Computed values

[HSE06@PBE] tungsten molybdenum selenide WMoSe4 in P-3m1, no. 164: calculated electronic band gap = 1.3 eV [measured: Mo0.5W0.5Se2 (monolayer, P63/mmc): optical gap = 1.57 eV (monolayer, 300 K, photoluminescence)]
[vdW-DF2] titanium osmium phosphide TiOsP in P-62m, no. 189, biaxial ε∥ = -1%, (10-10) plane (remark: doubtful: the average over energy may be far from the value at the Fermi level itself, and can even change the other way): DOS within ~0.2 eV of EF = 0.769 states/eV per atom